crystal & space group & method & bulk modulus [GPa] & expt. \\
\hline
Sr9Sn3O2 & P-3m1 & DFT (r2SCAN) & 38 & - \\
Y6MoO12 & R-3 & DFT (r2SCAN) & 155 & - \\
mcconnellite (cuprous chromite) & - & r2SCAN+U & 170 & bulk modulus = 156 GPa (3-layer polytype, powder, synchrotron XRD in diamond anvil cell) \\
intermetallic Hf2TcRh & Fm-3m & DFT (r2SCAN) & 198 & - \\
SnCdAg2Te2Se2 & P1 & DFT (r2SCAN) & 44 & - \\
1T-PtS2 & P-3m1 & r2SCAN+rVV10 & 50 & - \\
α-magnesium sulfate & - & DFT (r2SCAN) & 77 & bulk modulus = 64.11 GPa (neutron powder diffraction to 6.4 GPa at room temperature) \\
intermetallic WBe12 & I4/mmm & DFT (r2SCAN) & 149 & - \\
Mg4RbAs2P & P4/mmm & r2SCAN+rVV10 & 32 & - \\
intermetallic MgZrBi & P4/nmm & DFT (r2SCAN) & 69 & - \\
BaO2·8H2O & C2/c & DFT (r2SCAN) & 37 & - \\
Ge5Se6 & C2/m & r2SCAN+rVV10 & 48 & - \\